Calculated properties

* Zn2YSnN (P4/mmm): DFT-PBEsol density of states within about 0.2 eV of the Fermi level 0.150 states/eV per atom, Drude plasma energy (mean over directions) 3.709 eV, Drude plasma energy (in the basal plane) 4.064 eV, Drude plasma energy (along c) 2.870 eV, resistivity times mean free path, ρλ (mean over directions) 30.36 10⁻¹⁶ Ω m², resistivity times mean free path, ρλ (in the basal plane) 25.84 10⁻¹⁶ Ω m²
* Ga5BP6 (Pmm2): r2SCAN+D3(BJ)-ATM energy of formation -0.43 eV/atom
* KSbS2 (C2/c): DFT-r2SCAN lattice constant a 8.861 Å, lattice constant b 9.200 Å, lattice constant c 6.904 Å, density 3.129 g/cm³, mean distance to the nearest neighbour 2.635 Å, β of the conventional cell 121.9 °; vs lab value: a = 8.75, b = 8.98, c = 6.84 Å (on the paper's own axes), density = 3.19 g/cm³ (direct density measurement)
* NaSrInF6 (P312): DFT-r2SCAN mean electron mass 0.61 m_e